DFT results

KSrCO₃F [P6̄m2, no. 187] (under biaxial strain of -1% in the (0001) plane) was studied in PET-OMAD-S (machine-learned potential), where its volume equals 15.6 Å³ per atom. In the lab, unstrained KSrCO3F (P-6m2) shows a volume of 16.07 Å³/atom (293 K, diffraction).
Within DFT-r2SCAN, MnCuSi2 [P21] is found to have a volume of 11.5 Å³ per atom.
ordered BaSi₀.₂₅Ge₀.₇₅ [Cm, no. 8] was studied in MACE-MPA-0 (machine-learned potential), where its volume equals 33.2 Å³ per atom.
WZrSTe₃ [P3m1, no. 156] was studied in r2SCAN+rVV10, where its volume equals 25.8 Å³ per atom.
Within PET-MAD-S 1.6 (machine-learned potential), Zr₄Ru₂NiGa [R3̄m, no. 166] (uniaxial [0001] strain of +0.8%) is found to have a volume of 17.5 Å³ per atom.
Within r2SCAN+rVV10, WS₂ [P6̄m2, no. 187] (pressure: 4.5 GPa) is found to have a volume of 18.3 Å³ per atom. When WS2 (R3m) at ambient pressure is measured, the volume is 17.74 Å³/atom (diffraction).
Ag4SnGeSe2Te4 [Cm] was studied in DFT-PBEsol, where its volume equals 29.4 Å³ per atom.
TiGe [P2₁3, no. 198] was studied in DFT-PBEsol, where its volume equals 15.9 Å³ per atom.
C₂₈H₁₀F₈Te₄ [P2₁/c, no. 14] was studied in r2SCAN+D3(BJ)+SOC, where its volume equals 12.4 Å³ per atom.
Within DFT-r2SCAN, ZnGeF₆ [P3̄1c, no. 163] is found to have a volume of 11.5 Å³ per atom.
Within DFT-HSE06, SnS [P2₁/m, no. 11] (under biaxial strain of -1.5% in the (010) plane) is found to have a volume of 24.3 Å³ per atom. Experiment gives unstrained SnS (Pnma) a volume of 24.31 Å³/atom (diffraction).
L12 VCo₃ (under biaxial strain of +1% in the (111) plane) was studied in DFT (LDA), where its volume equals 10.3 Å³ per atom. Experiment gives unstrained VCo3 (P6/mmm) a volume of 11.21 Å³/atom (diffraction).
rocksalt YSe [Fm3̄m, no. 225] (uniaxial [001] strain of -0.8%) was studied in SOGGA, where its volume equals 22.6 Å³ per atom. In the lab, unstrained YSe (Fm-3m) shows a volume of 23.19 Å³/atom (diffraction).
Within DFT-r2SCAN, Ba2Al3GaO8 [P3] is found to have a volume of 15.1 Å³ per atom.
Within DFT-PBEsol, In₃GaBP₅ [R3m, no. 160] is found to have a volume of 21.5 Å³ per atom.
PtPdZnGa [P4mm, no. 99] was studied in DFT (LDA), where its volume equals 13.7 Å³ per atom.
Ir₃Al [I4/mcm, no. 140] (under biaxial strain of +1% in the (001) plane) was studied in DFT-PBEsol, where its volume equals 14.1 Å³ per atom.
PtAgSn6 [R-3] was studied in vdW-DF3-opt2, where its volume equals 25.4 Å³ per atom.
U₂Pt₂In [P4/mbm, no. 127] was studied in DFT (LDA) (remark: not the ground state), where its volume equals 20.6 Å³ per atom.
Within DFT-PBEsol, In₄BSb₅ [R3̄m, no. 166] is found to have a volume of 24.9 Å³ per atom.
AsAl₂CNO [R3̄m, no. 166] was studied in DFT-r2SCAN, where its volume equals 11.4 Å³ per atom.
ordered BiInTe₁.₅S₁.₅ [Pm, no. 6] was studied in r2SCAN+D3(BJ), where its volume equals 28.9 Å³ per atom.
CuAlSe₂ [Pmn2₁, no. 31] was studied in PET-OMAD-S (machine-learned potential), where its volume equals 21.5 Å³ per atom. Experiment gives CuAlSe2 (I-42d) a volume of 21.54 Å³/atom (diffraction).
Within PET-OMat-S+D3(BJ) (machine-learned potential), Hg7S2Se2Te3 [R3m] is found to have a volume of 30.8 Å³ per atom.
GaY₂N₃ [Amm2, no. 38] was studied in DFT-r2SCAN, where its volume equals 15.3 Å³ per atom.
Within DFT (LDA), Zr₃SnN [Cmcm, no. 63] is found to have a volume of 17.5 Å³ per atom.
MnCo₃ [P6₃/mmc, no. 194] was studied in DFT-r2SCAN, where its volume equals 11.5 Å³ per atom.
TlCuTiTe₃ [P2₁/m, no. 11] was studied in DFT-PBEsol, where its volume equals 26.0 Å³ per atom.
Within rVV10, C₆H₆N₄O₂ [P1̄, no. 2] (under biaxial strain of -1.5% in the (001) plane) is found to have a volume of 9.0 Å³ per atom. Measurements on unstrained C6H6N4O2 (P-1) find a volume of 9.31 Å³/atom (153 K, diffraction).
Cs2SnBrCl3I2 [Aem2] was studied in DFT-r2SCAN, where its volume equals 38.3 Å³ per atom.
Within DFT-PBEsol, RePt₅ [P6̄2m, no. 189] is found to have a volume of 14.9 Å³ per atom.
TaV₂ [Cmmm, no. 65] was studied in PET-OMat-S (machine-learned potential), where its volume equals 15.2 Å³ per atom. When TaV2 (Fd-3m) is measured, the volume is 15.29 Å³/atom (diffraction).